Simulation summary

[PET-OMat-S (machine-learned potential)] B2 PdIn, Pt-for-In substitution, 1 in every 16 substituted: substitution energy E_sub = 0.38 eV
[rMS-RPBEl] N2 Ti1 Zr1 [P4mm, #99]: D(E) averaged from about 0.4 eV below to about 0.4 eV above E_F = 0.389 states/eV per atom
[DFT-PBEsol] Pd5 Sc4 Zr1(110) surface [P4/mmm, #123], 4.6 Å thick film: D(E) averaged from about 0.2 eV below to about 0.2 eV above E_F = 0.878 states/eV per atom
[PBEsol+DMFT] La1 O6 Sr1 Ti2 [Pmn2_1, #31]: largest long-lived d-shell local moment in the paramagnetic state = 0.194 Bohr magnetons, instantaneous d-shell moment (maximum over sites) = 1.263 Bohr magnetons
[DFT-r2SCAN] MnFePt2Ni12 [P4/mmm], Ag substituting for Ni (next to 2 Mn, 8 Ni and 2 Pt), 1 in 24: lattice constant a = 5.121 Å, c lattice constant = 7.144 Å, ⟨d_NN⟩ (dopant site, 12-fold coordination) = 2.629 Å, ΔV_atom/V_atom = 1.936 %
[DFT-r2SCAN] hexagonal C40 TiSi2: lattice constant a = 4.705 Å, c lattice constant = 6.562 Å, density = 4.120 g/cm3, avg. NN distance r_NN = 2.564 Å, average distance from Si to its 10 nearest neighbors = 2.658 Å [measured: TiSi2 (Fddd): density 4.043 g/cm³; TiSi2 (P6422): a = 4.69, c = 6.49 Å (film, Bragg-Brentano X-ray diffraction)]
[MACE-MPA-0 (machine-learned potential)] Au1 Ba1 Mg1 [P-62m, #189] (remark: without LO-TO splitting): highest Γ-point phonon frequency = 190 1/cm
[DFT-r2SCAN] Co1 S1 Te1 [P3m1, #156], two-dimensional (2D) nanosheet, 4 monolayers: D(E) averaged from about 0.2 eV below to about 0.2 eV above E_F = 0.475 states/eV per atom
[DFT-HSE06] Ga11 Ti5 [P4mm, #99], Nb-for-Ti substitution (site 5 of 5), 10% Nb substitution: D(E) averaged from about 0.4 eV below to about 0.4 eV above E_F = 0.257 states/eV per atom
[DFT (LDA)] Pd6Se7Cl [P21/m], middle pair (remark: doubtful: it includes the strain energy of another functional's geometry): pair association energy (negative favors association) = 0.103 eV
[rev-vdW-DF2] S3 Sn1 Te1 Zr1 [Cm, #8]: atomic volume = 24.9 Å^3/atom
[DFT-PBEsol] B1 Co6 Pb1 Sn1 [F-43m, #216]: compression modulus = 196 GPa
[r2SCAN+rVV10] S1 Sc2 Se1 Te1 [Cm, #8]: average distance from Se to its 3 nearest neighbors = 2.705 Å, average distance from S to its 3 nearest neighbors = 2.633 Å
[DFT-r2SCAN] Co1 Ir9 Ru2 [P4/mmm, #123], Rh-for-Co substitution, 1 in every 4 substituted (remark: doubtful: it includes the strain energy of another functional's geometry): substitution energy E_sub = -0.37 eV
[DFT-r2SCAN] hexagonal GdInO3, N-for-O substitution (site 4 of 4), 1 in every 18 substituted: total magnetic moment per cell = 43 Bohr magnetons, maximum spin magnetic moment on a single atom = 6.938 Bohr magnetons
[DFT-r2SCAN] F1 H1 Zr2 [P-4m2, #115]: atomic volume = 14.5 Å^3/atom
[DFT-r2SCAN] Co1 Fe5 Ge6 [P2/m, #10], Sn-for-Ge substitution (next to 2 Co and 4 Fe), 1 in every 12 substituted (remark: doubtful: the cells may be in different spin or electronic states, so their differences needn't come from the stated change): lattice constant a = 4.992 Å, length of lattice vector b = 4.179 Å, c lattice constant = 8.660 Å, ⟨d_NN⟩ (dopant site, 6-fold coordination) = 2.609 Å, ΔV_atom/V_atom = 5.193 %
[r2SCAN+SOC] LaAgZn2 [Fm-3m], (110) surface, 12.1 Å film: work function φ = 3.13 eV
[DFT-PBEsol] SrNiCu2 [R3m]: D(E) averaged from about 0.4 eV below to about 0.4 eV above E_F = 0.518 states/eV per atom
[DFT (LDA)] ilmenite MgTiO3, Sn-for-Mg substitution, 1 in every 8 substituted: calculated largest gap near E_F = 2.045 eV, calculated HOMO-LUMO energy gap ΔE_HL = 1.429 eV [measured: undoped MgTiO3 (geikielite, R-3): band gap 3.7 eV]
[DFT-r2SCAN] O4 Sb1 Tl1(010) surface [Cmmm, #65], 10.8 Å thick film: VBM depth below vacuum = 7.60 eV
[DFT-r2SCAN] C3 N5 Nb5 V3 [P3m1, #156], O-for-N substitution (site 3 of 5), 20% O substitution: lattice constant a = 2.918 Å, c lattice constant = 22.37 Å, ⟨d_NN⟩ (dopant site, 6-fold coordination) = 2.231 Å, ΔV_atom/V_atom = 0.421 %
[DFT-PBEsol] Pd6 Sb3 Y2 [P31m, #157], In-for-Sb substitution, 1 in every 9 substituted: D(E) averaged from about 0.4 eV below to about 0.4 eV above E_F = 0.450 states/eV per atom
[DFT-r2SCAN] As1 F2 O1 Sb1 Sr2 Ti2 [I4mm, #107]: calculated bandgap energy = 0.00 eV
[DFT (LDA)] Ag1 Ba1 Pd1 Sr1 [F-43m, #216], neutral Ag-site vacancy, 32 atoms per supercell: D(E) averaged from about 0.4 eV below to about 0.4 eV above E_F = 0.561 states/eV per atom
[DFT-HSE06] B6 Hf1 Sc2(10-10) surface [P6/mmm, #191], 18.8 Å thick film: D(E) averaged from about 0.2 eV below to about 0.2 eV above E_F = 0.225 states/eV per atom
[AM05] HfZrMo2Si2 [Pmn21] (remark: doubtful: it includes the strain energy of another functional's geometry): E_mix (ref. HfMoSi and ZrMoSi, both Pnma) = 0.511 meV/atom
[DFT-PBEsol] HCuTlSO5 [P21/m]: maximum spin magnetic moment on a single atom = 0.621 Bohr magnetons
[DFT-r2SCAN] Cu2 La1 P2(100) surface [P4/nmm, #129], 6.3 Å thick film: work function φ = 3.89 eV
[HISS] Ag1 Cu5(010) surface [Cmmm, #65], 16.4 Å thick film: calculated bandgap energy = 0.00 eV
[SOGGA] BaAuGe [P213], Cd substituting for Au, 1 in 8 (remark: doubtful: it includes the strain energy of another functional's geometry): substitution energy E_sub = 0.84 eV
[rev-vdW-DF2] Hf1 Mg2 Zn3 [P4/mmm, #123]: D(E) averaged from about 0.2 eV below to about 0.2 eV above E_F = 0.390 states/eV per atom